crystal	space group	case	method	atomic volume [Å3/atom]	experiment
VRuCu<sub>2</sub>	P4/mmm, no. 123	-	rSCAN	12.4	-
NiMoO<sub>3</sub>	R-3, no. 148	-2% biaxial strain in the (0001) plane	r2SCAN+rVV10	9.9	-
ZrZn<sub>2</sub>Ga	I4/mmm, no. 139	-	PBEsol	16.5	-
Ag2Rh5	I4/mmm	+2% uniaxial strain along [001]	PET-OMat-S (machine-learned potential)	15.2	-
CaAgTeCl	R-3m	-	rVV10	27.0	-
Mg6La4AgAu	Fmm2	-	HSEsol	26.3	-
TiTaWAl	F-43m, no. 216	-	PBEsol	16.1	-
NaIr2	Fd-3m	-	r2SCAN+SOC	16.9	-
SnPtGe	F-43m	-	r²SCAN	20.5	-
W<sub>2</sub>AuPd<sub>3</sub>	Pmm2, no. 25	-	PBEsol	15.0	-
Na<sub>2</sub>InGaH<sub>4</sub>	Amm2, no. 38	-	r²SCAN	16.1	-
CaCu<sub>2</sub>Se<sub>2</sub>	C2/m, no. 12	-	HSE06	19.9	-
Na<sub>3</sub>AuC<sub>4</sub>N<sub>4</sub>	R3c, no. 161	-	r2SCAN+SOC	16.1	-
CaAg<sub>2</sub>GaGe	I4mm, no. 107	-	PBEsol	19.9	-
fluorite CdF<sub>2</sub>	-	-	optB88-vdW	13.6	volume 13.03 Å³/atom (diffraction)
TiWVC<sub>3</sub>	P3m1, no. 156	+0.5% biaxial strain in the (10-10) plane	PET-OMAD-S (machine-learned potential)	9.7	-